DFT results

With PET-OMat-S (machine-learned potential), we obtain for BaAuZn2Ga (I4mm) a bulk modulus of 48 GPa. Calculations on Cr2TiW2N5 (P3m1) (P3m1 order with 5% unlike pairs) with PET-OMat-S (machine-learned potential) yield a bulk modulus of 229 GPa. Calculations on InGaWO6 (P-31c) with PBEsol yield a bulk modulus of 171 GPa. Calculations on alpha-O (C2/m) (relaxed from C2/c) with rVV10 yield a bulk modulus of 5 GPa. In experiments on it, the bulk modulus is 3.6 GPa (at 8 K, from the isothermal compressibility). Calculations on ZrS (P63/mmc) with PBEsol yield a bulk modulus of 154 GPa. Calculations on SrAg2Ga3 (P6/mmm) with r2SCAN yield a bulk modulus of 67 GPa. With SevenNet-0 (machine-learned potential), we obtain for La2LuNi9 (R-3m) a bulk modulus of 120 GPa. With r2SCAN+D3(BJ), we obtain for LaHAt2 (R3m) (in the LaFAt2 lattice) a bulk modulus of 16 GPa. Calculations on NiHg3 (Pm-3m) with PBEsol yield a bulk modulus of 100 GPa. Calculations on TiBi2AlO6 (R3) with MACE-MPA-0 (machine-learned potential) yield a bulk modulus of 114 GPa. Calculations on Au3In (Pmmn) with PBEsol yield a bulk modulus of 141 GPa. Calculations on Ag7Ni3 (C2/m) with EAM (force field) yield a bulk modulus of 111 GPa. With r2SCAN, we obtain for Zn5SeTe4 (I-4m2) a bulk modulus of 52 GPa. With PBEsol, we obtain for Ga3PAs2 (P-3m1) a bulk modulus of 87 GPa. Calculations on Ba4Pd4Li3CuZn4 (R3m) with r2SCAN yield a bulk modulus of 42 GPa. With rigid-ion Morse (force field), we obtain for anatase-type SnO2 (I41/amd) a bulk modulus of 168 GPa. In experiments on SnO2 (P42/mnm), the bulk modulus is 212.3 GPa (adiabatic).